With LDA, we obtain for Ni (Fm-3m) a magnetic moment of 0.6 μB/atom. In experiments on it, the saturation moment per atom is 0.6 μB (bulk).

Calculations on rhombohedral silver chromium diselenide (AgCrSe<sub>2</sub>) (R3m, rhombohedral) (antiferromagnetic order between adjacent (0001) planes) with LDA yield a magnetic moment of 0.0 μB/atom. As measured, AgCrSe2 (hexagonal delafossite-type, polar R3m) has a saturation moment per atom of 0.7 μB (single crystal, in a saturating field, pulsed-field magnetization).

Calculations on tetragonal Fe<sub>4</sub>PSb (P4mm, tetragonal) with revPBE yield a magnetic moment of 0.0 μB/atom.

With PBE, we obtain for hexagonal Ni<sub>2</sub>SiY (P6<sub>3</sub>/mmc, hexagonal) a magnetic moment of 0.0 μB/atom.

With r²SCAN+rVV10, we obtain for TiVI6 (P-31m) (+1% uniaxial strain along [0001], other dimensions held) a magnetic moment of 0.4 μB/atom.

With LDA, we obtain for rhombohedral CoRu (R-3m, rhombohedral) (remark: not the ground state; doubtful) a magnetic moment of 0.2 μB/atom.

Calculations on tetragonal CoF<sub>6</sub>NiRb<sub>2</sub> (P4/mmm, tetragonal) with PBE+U yield a magnetic moment of 0.0 μB/atom.

Calculations on Sr3HfMn2O9 (P4mm) (-0.75% biaxial strain in the (001) plane) with HSE06 yield a magnetic moment of 0.0 μB/atom.